Calculated properties

[HSEsol] BeHg4Te5 (#82), (001) plane strained biaxially by +2.4%, remaining dimensions unchanged: calculated lowest direct bandgap = 0.352 eV
[optB88-vdW] NaP3O8 (#12), -2% uniaxial strain parallel to [001]: calculated lowest direct bandgap = 4.947 eV
[vdW-DF-cx] Y4S3O4 (#38), under an applied pressure of 4.5 GPa: calculated lowest direct bandgap = 2.159 eV
[HSE06] Cs4KCuO2Te (#123): calculated lowest direct bandgap = 2.035 eV
[HSE06] ScAgS2O8 (#12): calculated lowest direct bandgap = 5.242 eV, median energy of optical excitations = 13.08 eV
[PBEsol] LaMoN3 (#40), at the lattice parameters of YMoN3: calculated lowest direct bandgap = 1.215 eV
[EV93] GaB3N2As2 (#25) (remark: doubtful: the gap is so narrow that the bands may be crossed or inverted): calculated lowest direct bandgap = 0.221 eV
[HSE06+D3] CH4N2Te (P21/c): calculated lowest direct bandgap = 4.258 eV
[HSE12s] NaCd2InSe4 (#121): calculated lowest direct bandgap = 2.015 eV
[DSH] rhombohedral KNbO3, sheared by +0.75% between the [11-20] and [1-100] axes: calculated lowest direct bandgap = 5.991 eV
[r2SCAN] double perovskite Sr2YTaO6, under an applied pressure of 4 GPa: calculated lowest direct bandgap = 4.493 eV; vs experimental value: Sr2YTaO6 (P21/c) at ambient pressure: optical gap 4.7 eV (at room temperature, from the onset of optical absorption)
[r2SCAN0] β-TaNO (P21/c): calculated lowest direct bandgap = 4.408 eV; vs experimental value: smallest direct gap 2.67 eV (powder, optical)
[r2SCAN] FeRu3Al12 (Amm2) (remark: doubtful: the gap is so narrow that the bands may be crossed or inverted): calculated lowest direct bandgap = 0.855 eV
[TASK] ZnCN2 (#166), +2% uniaxial strain parallel to [1-100]: calculated lowest direct bandgap = 4.925 eV
[HSE06] Cs2PtIClBr2 (#6): calculated lowest direct bandgap = 2.921 eV, GH = 4.91 GPa, Hill-averaged Young's modulus = 12.27 GPa, Voigt-Reuss-Hill Poisson ratio ν_VRH = 0.249, longitudinal acoustic velocity (polycrystalline average) = 1.867 km s⁻¹, polycrystalline transverse sound velocity = 1.079 km s⁻¹
[LDA] Al3B2Sb5 (I-4m2), -4.5% biaxial strain in the (001) plane, other dimensions held (remark: doubtful: the gap is so narrow that the bands may be crossed or inverted): calculated lowest direct bandgap = 0.136 eV
[HSE06+D3(BJ)] C15H7Cl2N4O2 (P21/c), at 0.5 GPa (remark: doubtful: the cell isn't fully relaxed): calculated lowest direct bandgap = 0.789 eV, hole conductivity effective mass (directional harmonic mean) = 1.652 m0
[PBEsol+D3(BJ)] C48H20Cl4 (#2): calculated lowest direct bandgap = 2.131 eV
[mTASK] Cs2BaSrTe2F2 (P4mm), at 1.5 GPa: calculated lowest direct bandgap = 2.997 eV
[DD-r2SCANH] Pb2MgSe3 (#71), under biaxial strain of +2% in the (001) plane: calculated lowest direct bandgap = 1.723 eV
[GW (G0W0 from HSE06)] W3MoO12 (I4mm), at 9 GPa: calculated lowest direct bandgap = 1.475 eV
[PBEsol] Cs2PtCl4IBr (I4mm): calculated lowest direct bandgap = 1.275 eV
[MS0] Cd4Zn4Se7Te (Pmm2), +3% shear strain between [001] and [100]: calculated lowest direct bandgap = 0.983 eV
[SCAN] CuC2N3 (Pnma), +2% biaxial strain in the (001) plane: calculated lowest direct bandgap = 3.071 eV
[mBJ] BaSrGa2F10 (#44): calculated lowest direct bandgap = 8.643 eV
[HSE06] CdHg2ZnTe4 (#82): calculated lowest direct bandgap = 0.814 eV
[r2SCAN] BeHg3S4 (#215): calculated lowest direct bandgap = 0.912 eV
[r2SCAN] BaHfSe3 (Amm2): calculated lowest direct bandgap = 1.127 eV
[EV93] Ca4ZnO5 (#79): calculated lowest direct bandgap = 3.698 eV
[HSE06] CaLu2O4 (#227): calculated lowest direct bandgap = 5.492 eV, GH = 53.93 GPa, Hill-averaged Young's modulus = 141.8 GPa, stiffness matrix element C11 = 176.7 GPa, stiffness matrix element C12 = 102.7 GPa, stiffness matrix element C44 = 69.44 GPa
[vdW-DF-C09] LaFeO3 (#74): calculated lowest direct bandgap = 0.430 eV
[HSE06] RbZn2Br5 (#5), at the lattice parameters of RbZn2I5: calculated lowest direct bandgap = 4.686 eV